First-principles data

Calculations on neutral antisite vanadium on the germanium sublattice (next to 5 Ge, 3 Mo and 2 V) in orthorhombic MoV₂Ge₆ (space group C222, orthorhombic) (36-atom cell) with HSEsol yield a density of states within about 0.4 eV of the Fermi energy of 0.356 states/eV per atom.

Calculations on a silver atom occupying a manganese lattice site (Ag_{Mn}) in orthorhombic Al₆Mn (1 in 6) with MACE-MPA-0 (machine-learned potential) yield a substitution energy E_sub of 2.00 eV.

Calculations on a neutral O vacancy (5-fold site) in C2BiO3 (space group C2/m) (36-atom cell) with r2SCAN+D3(BJ) yield a maximum displacement of a host atom from its unrelaxed position of 0.242 angstrom.

With r2SCAN+rVV10, we obtain for tetragonal SnCd₄Se₅ (space group I4/mmm, tetragonal) a V/N of 23.4 Å³ per atom.

Calculations on orthorhombic AlBiO₃(001) surface (space group Pcca, orthorhombic) (4.9 Å film) with WC yield a conduction band minimum below the vacuum level of 2.53 eV.

Calculations on cubic manganese dioxide(001) surface (space group Fd3̄m, cubic) (8.0 Å film) with HSE06 (remark: not the ground state) yield a magnetic moment per atom of 1.00 μ_B/atom.

Calculations on a 2D sheet of trigonal Ga₂TeSe (space group P3m1, trigonal) (3 layers) with r2SCAN+D3(BJ) yield a computed lowest direct bandgap of 1.028 eV. Experimentally, GaTe0.5Se0.5 (alloy, monoclinic, C2/m) has a band gap of 1.8 eV (nanostructure, photoluminescence).

With r²SCAN, we obtain for Al3B2N4P (space group Imm2) a ΔEf of -0.96 eV/atom.

With r2SCAN+rVV10, we obtain for a 2D sheet of monoclinic Ga₂SeS (space group Pm, monoclinic) (2 layers) a mh* (harmonic average over directions) of 3.524 m_0.

With PBEsol, we obtain for neutral antisite cobalt on the tantalum sublattice (Co_{Ta}) in tetragonal AlCoIrTa (space group P4mm, tetragonal) (32-atom cell) a density of states within about 0.4 eV of the Fermi energy of 0.628 states/eV per atom.

With r²SCAN, we obtain for tetragonal Ir₃VTi₄ (space group I4/mmm, tetragonal) a density of states within about 0.2 eV of the Fermi energy of 0.432 states/eV per atom.

With vdW-DF2, we obtain for cubic Al₂CuNi (space group Fm3̄m, cubic) a density of states within about 0.2 eV of the Fermi energy of 0.218 states/eV per atom and a ⟨vF⟩ of 10.85 10⁵ m/s.

Calculations on a substitutional Rb impurity at the K site in FeKFr<sub>2</sub>F<sub>6</sub> (space group Fm-3m) (substituted fraction x = 1/4) with PBE0 yield a computed widest gap in the density of states around EF of 5.857 eV, a computed energy separation between the highest filled and lowest empty states of 5.857 eV, a M_tot per cell of 20 μ_B and a max. atomic spin moment ms of 4.348 μ_B.

Calculations on orthorhombic MoNbTa₄ (space group Amm2, orthorhombic) with PET-OMAD-S (machine-learned potential) yield a shear modulus (VRH average) of 32.36 GPa, an aggregate Young's modulus Y (VRH) of 91.57 GPa, a highest zone-center phonon frequency of the computed cell of 201.6 cm^-1, a mixing energy relative to Nb₅Mo and Ta₅Mo in the Cmmm structure of -6.951 meV atom⁻¹, a ν_VRH of 0.415 and a longitudinal wave velocity of the polycrystalline aggregate of 3.893 km s⁻¹.

Calculations on the (10-10) surface of Ta2Fe3Co (space group P63/mmc) (12.2 Å film) with r²SCAN yield a mean nearest-neighbor separation of 2.503 angstrom, a separation of the film's two opposite outermost atomic planes of 11.31 angstrom and a minimum nearest-neighbour distance of 2.323 angstrom.

Calculations on cubic Al₄RuCo₇Ta₄ (space group P4̄3m, cubic) with PBEsol yield a magnetic moment per atom of 0.38 μ_B/atom.

Calculations on Sr7Ca3 (space group C2/m) with PET-OMAD-S (machine-learned potential) yield a bulk modulus K of 13 GPa.

Calculations on tetragonal MoAgLiO₄(100) surface (space group I4̄, tetragonal) (7.6 Å film) with HSE06 yield a valence band maximum below the vacuum level of 7.98 eV.

With HSE03, we obtain for rhombohedral CoMgO₃(0001) surface (space group R3̄, rhombohedral) (9.0 Å film) a magnetic moment per atom of 0.20 μ_B/atom.

Calculations on monoclinic GaCoZr₂(010) surface (space group P2₁/m, monoclinic) (3.7 Å film) with PBEsol yield an E_surf of 1.89 J/m2.

With WC, we obtain for a sheet of TaSn2S4Se2 an electron work function of 5.51 eV.

Calculations on the (11-20) surface of SrCaNCl (space group R3m) (11.2 Å film) with PBEsol yield an E_surf of 0.86 J/m2.

Calculations on monoclinic Al₄Fe₃ (space group C2/m, monoclinic) with PET-OMat-S (machine-learned potential) yield a shear modulus (VRH average) of 69.58 GPa, an aggregate Young's modulus Y (VRH) of 176.4 GPa and a ν_VRH of 0.268.

Calculations on a bismuth atom occupying a tellurium lattice site (Bi_{Te}) (site 2 of 2) in rhombohedral Zn₄S₃Te (space group R3m, rhombohedral) (1 in 6) with r²SCAN yield a substitution energy E_sub of 1.86 eV.